| compound | symmetry | system | functional | volume [Å³/atom] | expt. |
|---|---|---|---|---|---|
| HgBe$_3$S$_3$Se | P3m1, #156 | - | PET-OMat-S (machine-learned potential) | 17.6 | - |
| Nb$_3$Co$_2$Ni$_2$Si$_5$ | Pmm2, #25 | - | MACE-MPA-0 (machine-learned potential) | 14.8 | - |
| VTi3Si2Ge2 | Pm | -2.4% biaxial strain in the (010) plane | vdW-DF-cx | 14.6 | - |
| α-beryllium dibromide | - | -1.2% axial strain in the [001] direction | PET-OMat-S+D3(BJ) (machine-learned potential) | 26.2 | unstrained BeBr2 (Ibam): volume 26.77 Å³/atom (diffraction) |
| Na$_2$Li$_2$SeTe | P4mm, #99 | - | DFT-LDA | 21.0 | - |
| β-HgS | F-43m | - | r2SCAN+D3(BJ) | 25.8 | volume 25.05 Å³/atom (diffraction) |
| LuGa2AlO6 | R3 | R3 order with 54% unlike pairs | SevenNet-l3i5 (machine-learned potential) | 10.5 | - |
| YScAl4N6 | Cm | - | GGA-PBEsol | 12.0 | - |
| Ge5Si3 | Cm | - | optB88-vdW | 22.6 | - |
| Hf2TiSe4Te2 | P3m1 | - | r2SCAN+D3(BJ) | 25.6 | - |
| Ti$_6$GaBSb | P$\bar{6}$, #174 | at 8 GPa | DFT-LDA | 14.4 | - |
| φ-AgIn$_2$ | I4/mcm, #140 | under biaxial strain of +1.6% in the (001) plane | r²SCAN | 22.7 | unstrained AgIn2 (I4/mcm): volume 22.17 Å³/atom (diffraction) |
| InGa3Al2P2As4 | P1 | -2% uniaxial strain along [100] | GFN1-xTB (tight binding) | 22.8 | - |
| Sn3GeO8 | Cmmm | - | GGA-PBE | 11.9 | - |
| Sr$_3$HfTi$_2$O$_9$ | P$\bar{3}$m1, #164 | - | MACE-MPA-0 (machine-learned potential) | 12.9 | - |
| Pt$_3$PdGeSi$_3$ | Pm, #6 | under biaxial strain of +1.5% in the (100) plane | PET-OMat-S (machine-learned potential) | 15.8 | - |